Calculations on Mn3WO6 (P-1, triclinic) with r²SCAN yield a largest local magnetic moment (spin contribution) of 4.510 μB. When Mn3WO6 (Ni3TeO6-type, R3) is measured, the ordered moment is 4.2 μB (for Mn, 5 K, neutron powder diffraction).

With GGA-PBE, we obtain for RbSrInP2 (P-4m2, tetragonal) (remark: doubtful) a hole conductivity effective mass (directional harmonic mean) of 5.834 m_0.

With PBE+D3, we obtain for In3AlPAs3 (P3m1) an E_f of -0.30 eV/atom.

With GGA-PBEsol, we obtain for Ta3WC4 (C2/m, monoclinic) (biaxially strained by +1.5% in the (001) plane) a density of states within about 0.2 eV of the Fermi energy of 0.360 states/eV per atom.

Calculations on MgRhGe3 (I4mm) with GGA-PBEsol yield a density of states within about 0.2 eV of the Fermi energy of 0.337 states/eV per atom, a direction-averaged ωp of 5.372 eV, a ħω_p,ab of 6.155 eV, a bare c-axis plasma frequency ωp,c of 3.288 eV, a direction-averaged ρλ of 13.69 10⁻¹⁶ Ω m² and a ρλ figure of merit for basal-plane transport of 10.57 10⁻¹⁶ Ω m².

Calculations on RuCuGa4 (Pmmm, orthorhombic) with PBE+rVV10L yield a density of states within about 0.2 eV of the Fermi energy of 0.353 states/eV per atom.

With rev-vdW-DF2, we obtain for Pb3SnS4 (P4mm, tetragonal) a cell volume per atom of 25.7 A^3/atom.

With GW (G0W0 from PBE), we obtain for BaZrO3 (barium zirconate) (P4mm, tetragonal) (at a pressure of 8 GPa) a theoretical smallest valence-to-conduction band gap at the same k-point of 4.936 eV. In the lab, BaZrO3 (cubic perovskite, Pm-3m) at ambient pressure shows a smallest direct gap of 4.89 eV (UV-visible transmittance).